First-principles data

MACE-MPA-0 (machine-learned potential) predicts that KNbO3 (Amm2) (started as Amm2) has a volume of 14 Å³ per atom. In the lab, it shows a volume of 12.94 Å³/atom (diffraction).
PET-OMat-S (machine-learned potential) predicts that Pt₄Ni₂Ge₂Si (#38) (biaxially strained by -3% in the (001) plane) has a volume of 14 Å³ per atom.
GGA-PBE predicts that PtNi3Si4 (R3) has a volume of 12 Å³ per atom.
vdW-DF-cx predicts that SnCdO₂ (tin cadmium oxide) (#99) (at 3 GPa) has a volume of 18 Å³ per atom.
rigid-ion Morse (force field) gives Ni-diopside (CaNiSi₂O₆) (ε_[001] = -2%, uniaxial) a volume of 11 Å³ per atom. In the lab, unstrained CaNiSi2O6 (C2/c) shows a volume of 10.88 Å³/atom (diffraction).
MACE-MPA-0 (machine-learned potential) predicts that In₂ZrN₂S₂ (#187) has a volume of 18 Å³ per atom.
TPSS predicts that rock-salt CaO (Fm-3m) (at 9 GPa) has a volume of 13 Å³ per atom. Experiment gives CaO (Fm-3m) at ambient pressure a volume of 13.92 Å³/atom (298 K, diffraction).
PET-OMat-S (machine-learned potential) predicts that ZrRuN2 (R-3m) has a volume of 11 Å³ per atom.
GGA-PBE gives WCu intermetallic (#166) a volume of 14 Å³ per atom.
PET-MAD-S 1.6+D3(BJ) (machine-learned potential) gives K2Ca2Cl5Br (Cmmm) a volume of 31 Å³ per atom.
DFT-LDA gives Hf₄SO₇ (#1) (ε_[010] = +2%, uniaxial) a volume of 12 Å³ per atom.
GGA-PBEsol predicts that NiRu intermetallic (#166) (biaxially strained by +1.2% in the (0001) plane) has a volume of 12 Å³ per atom.